Calculated properties

Within r²SCAN, Na4LiNp3N8 [R-3m] is found to have a V/N of 14 Å³ per atom. Within r²SCAN, ZrNiAuAl [P-6m2] is found to have a V/N of 16 Å³ per atom. MgAu2In [Fm-3m] was studied in r²SCAN, where its V/N equals 19 Å³ per atom. Li4Au5 [I4/mmm] was studied in r²SCAN, where its V/N equals 16 Å³ per atom. Within r2SCAN+rVV10, La3Bi [Pm-3m] is found to have a V/N of 32 Å³ per atom. Within r²SCAN, Sr2PN3 [Cmcm] is found to have a V/N of 15 Å³ per atom. Within r2SCAN+rVV10, CrUSe4 [P2/m] is found to have a V/N of 26 Å³ per atom. Measurements on Ca(HF)(AsF6)2 (P21/c) find a volume of 13.47 Å³/atom (diffraction). Ca(HF)(AsF6)2 [P21/c] was studied in r²SCAN, where its V/N equals 14 Å³ per atom. Mg3Zn9Al2 [Immm] was studied in r²SCAN, where its V/N equals 16 Å³ per atom. Within r²SCAN, LuTa7O19 [P-6c2] is found to have a V/N of 12 Å³ per atom. MgTiRh2 [Fm-3m] was studied in r²SCAN, where its V/N equals 14 Å³ per atom. Mn2SiB2 [Cmmm] was studied in r²SCAN, where its V/N equals 9 Å³ per atom.